{"formula": "zincblende gallium(III) phosphide(110) surface", "case": "slab thickness = 7.7 Å", "xc": "LDA (VWN)", "calculated band gap [eV]": 1.09, "expt.": "bulk GaP (zincblende, F-43m): band gap 2.3 eV (300 K)"}
{"formula": "wurtzite aluminium arsenide(10-10) surface", "sg": "P6_3mc", "case": "slab thickness = 13.9 Å", "xc": "HSE06@PBE", "calculated band gap [eV]": 2.15, "expt.": "bulk AlAs (zinc blende, F-43m): band gap 2.2 eV (300 K)"}
{"formula": "magnesium dioxide(11-20) surface", "sg": "R-3m", "case": "slab thickness = 4.8 Å", "xc": "HSE06@PBE", "calculated band gap [eV]": 3.67, "expt.": "MgO2 (Pa-3): optical gap 4.41 eV (nanostructure, UV-Vis absorption)"}
{"formula": "Al4TaTi", "sg": "Amm2", "xc": "DFT-LDA", "calculated band gap [eV]": 0.00}